{"formula": "TiRh4ZnCdAl", "sg": "P4mm", "case": "2/2 superlattice", "xc": "PET-MAD-S 1.6 (machine-learned potential)", "V/N [Å^3/atom]": 14}
{"formula": "IrSnPb", "sg": "P4/nmm", "case": "1/1 superlattice", "xc": "PBEsol", "V/N [Å^3/atom]": 23}
{"formula": "TiGeO4", "sg": "I4_1/amd", "xc": "r²SCAN", "V/N [Å^3/atom]": 11}
{"formula": "Ti4GaCuZn6", "sg": "P2/c", "case": "2/2 superlattice", "xc": "HSE06", "V/N [Å^3/atom]": 15}
{"formula": "CuPt-type PtAg", "xc": "r²SCAN", "V/N [Å^3/atom]": 16}
{"formula": "Ta3Nb3Te2", "sg": "R-3", "case": "2/2 superlattice", "xc": "HSEsol", "V/N [Å^3/atom]": 18}
{"formula": "cubic LaAlO3", "sg": "Pm-3m", "experiment": "volume = 11.11 Å³/atom (diffraction)", "xc": "LDA", "V/N [Å^3/atom]": 11}
{"formula": "Hf2HgN", "sg": "P63/mmc", "xc": "HSE06", "V/N [Å^3/atom]": 17}
{"formula": "Hf2InC", "sg": "R-3m", "xc": "PBEsol", "V/N [Å^3/atom]": 17}
{"formula": "CoPdSi2", "sg": "Pmn2_1", "case": "2/2 superlattice", "xc": "HSE06", "V/N [Å^3/atom]": 13}
{"formula": "TiGaRuIr", "sg": "R-3m", "case": "2/2 superlattice", "xc": "SevenNet-l3i5 (machine-learned potential)", "V/N [Å^3/atom]": 14}
{"formula": "MnNiSeS", "sg": "Pmm2", "case": "3/3 superlattice", "xc": "r2SCAN+rVV10", "V/N [Å^3/atom]": 17}
{"formula": "TaWRh4Ni2", "sg": "Cm", "case": "2/2 superlattice", "xc": "PET-OMat-S (machine-learned potential)", "V/N [Å^3/atom]": 14}
{"formula": "Mo2RuPtSi2", "sg": "Pmc2_1", "case": "1/1 superlattice", "xc": "PET-MAD-S 1.6 (machine-learned potential)", "V/N [Å^3/atom]": 14}
{"formula": "TaNbS4", "sg": "R3m", "case": "1/1 superlattice", "xc": "r2SCAN+D3(BJ)", "V/N [Å^3/atom]": 19}
{"formula": "W2B", "sg": "I4/mcm", "experiment": "volume = 12.26 Å³/atom (diffraction)", "xc": "r²SCAN", "V/N [Å^3/atom]": 12}
{"formula": "Hf2AgN", "sg": "P6_3/mmc", "xc": "HSE06", "V/N [Å^3/atom]": 16}
{"formula": "NbZn2Tl", "sg": "P4/mmm", "xc": "PBEsol", "V/N [Å^3/atom]": 17}
{"formula": "SrMgPd2Si2", "sg": "P-3m1", "xc": "PBEsol", "V/N [Å^3/atom]": 19}
{"formula": "Ti2AgAu", "sg": "P2/m", "case": "4/4 superlattice", "xc": "PBEsol", "V/N [Å^3/atom]": 16}
{"formula": "Co2InS2", "sg": "I4/mmm", "xc": "PBEsol", "V/N [Å^3/atom]": 16}
{"formula": "Mg3ZnSe4", "sg": "P-43m", "xc": "PBEsol+D3", "V/N [Å^3/atom]": 24}
{"formula": "B4 MgS", "experiment": "MgS (Fm-3m): volume = 17.61 Å³/atom (diffraction)", "xc": "PBEsol", "V/N [Å^3/atom]": 23}
{"formula": "ZrNbMo2Si2", "sg": "Pmn21", "xc": "HSE06", "V/N [Å^3/atom]": 16}
{"formula": "Pd2NiPtSi2", "sg": "P2_1/m", "case": "4/4 superlattice", "xc": "MACE-MPA-0 (machine-learned potential)", "V/N [Å^3/atom]": 14}
{"formula": "ZnGa2Se2S2", "sg": "P-42m", "case": "2 + 2 superlattice", "xc": "HSE06", "V/N [Å^3/atom]": 23}
{"formula": "galena (PbS)", "sg": "Fm-3m", "experiment": "volume = 26.06 Å³/atom (250 K, diffraction)", "xc": "HISS", "V/N [Å^3/atom]": 26}
{"formula": "Ti2CrCo", "sg": "P4/mmm", "xc": "MACE-MPA-0 (machine-learned potential)", "V/N [Å^3/atom]": 13}
{"formula": "ZrTiMn2Co2Ga2", "sg": "P-4m2", "case": "2 + 2 superlattice", "xc": "PBEsol", "V/N [Å^3/atom]": 13}
{"formula": "WNbS4", "sg": "P-6m2", "xc": "r2SCAN+D3(BJ)", "V/N [Å^3/atom]": 19}
{"formula": "1T-HfS2", "sg": "P-3m1", "xc": "r2SCAN+D3(BJ)", "V/N [Å^3/atom]": 22}
{"formula": "MoWO6", "sg": "P3", "case": "1 + 1 superlattice", "xc": "HSE06", "V/N [Å^3/atom]": 12}